Simulation summary

HP3-silicon(IV) sulfide(110) slab, 13.6 Å film
functional: DFT (PBEsol)
ionization energy: 6.74 eV

orthorhombic diantimony tritelluride in Pnma, No. 62, 2D slab, 1 layer
functional: PBE+D3(BJ)
ionization energy: 4.76 eV

trigonal YAlInN3(11-20) slab in P3m1, No. 156, 6.5 Å film
functional: DFT (r2SCAN)
ionization energy: 3.90 eV

3R-MoSSe in R3m, No. 160, 2D slab, 1 layer
functional: TPSS
remark: doubtful
ionization energy: 5.33 eV

Na3YCl6 in R-3, (11-20) surface, 7.0 Å film
functional: HSE06@PBE
ionization energy: 8.16 eV

boron nitride, Sn_B center in a sheet, 1 in 16
functional: DFT (PBEsol)
remark: doubtful
ionization energy: 5.35 eV

alpha-caesium chloride(110) slab in Pm-3m, No. 221, 8.4 Å film
functional: RPBE
ionization energy: 5.17 eV
observed: CsCl (Pm-3m): ionisation energy = 7.71 eV (photoelectric threshold)

SnBiSbTe4 in R3m, sheet, 2 layers
functional: rev-vdW-DF2
remark: doubtful
ionization energy: 5.04 eV

rhombohedral Sn2GeSi(11-20) slab in R3m, No. 160, 8.5 Å film, hydrogen-capped
functional: DFT (PBEsol)
ionization energy: 4.50 eV

stishovite (silicon(IV) oxide) in P42/mnm, No. 136, (100) surface, 12.7 Å film
functional: PBE0@PBE
ionization energy: 10.35 eV
observed: SiO2 (amorphous): ionisation energy = 9.4 eV

γ-indium(II) selenide in R3m, No. 160, 2D slab, 1 layer
functional: r2SCAN+D4
ionization energy: 6.30 eV

orthorhombic dicalcium lead tetraoxide(010) slab in Pbam, No. 55, 5.0 Å film
functional: DFT (PBE)
ionization energy: 5.05 eV

rhombohedral PbSiCTe in R3m, No. 160, 2D slab, 2 layers
functional: rVV10
remark: doubtful
ionization energy: 4.29 eV

orthorhombic diantimony triselenide in Pnma, No. 62, 2D slab, 1 layer
functional: PBE+D3(BJ)
ionization energy: 5.17 eV
observed: Sb2Se3 (orthorhombic, Pbnm setting, Pnma): ionisation energy = 5.13 eV ((100) face, XPS valence band edge and secondary electron cut-off)

defect stannite zinc gallium sulfide(101) slab, 18.6 Å film
functional: HSE06@PBE
ionization energy: 7.07 eV

zinc-blende SiGe in F-43m, (110) surface, 5.9 Å film, hydrogen-capped
functional: DFT-LDA
ionization energy: 4.83 eV

MgZnSe2, (11-20) film, about 8 Å thick, with Te for the outermost Se
functional: DFT (PBEsol)
ionization energy: 5.94 eV

monoclinic scandium orthoaluminate(100) slab in C2/m, No. 12, 12.5 Å film
functional: DFT (r2SCAN)
ionization energy: 6.77 eV

Na2Be2O3 in P21/c, (001) surface, 9.8 Å film
functional: HSE06@PBE
ionization energy: 6.03 eV

orthorhombic sodium bismuth disulfide(100) slab in Fdd2, No. 43, 10.2 Å film
functional: PBE+D3(BJ)
ionization energy: 4.91 eV

orthorhombic SnGe2C3(010) slab in Imm2, No. 44, 15.0 Å film, hydrogen-capped
functional: DFT (r2SCAN)
ionization energy: 4.36 eV

trigonal InGaSe2 in P-3m1, No. 164, 2D slab, 4 layers
functional: PBEsol+D3(BJ)
ionization energy: 5.49 eV

3R-molybdenum(IV) selenide, 2D slab, 1 layer
functional: hybrid DFT (HSE06)
remark: doubtful: the step to a band edge, which was taken from another method's bands, may not hold here
ionization energy: 5.74 eV

orthorhombic hafnium zirconate(100) slab in Pmmn, No. 59, 3.6 Å film
functional: DFT (PBE)
ionization energy: 6.33 eV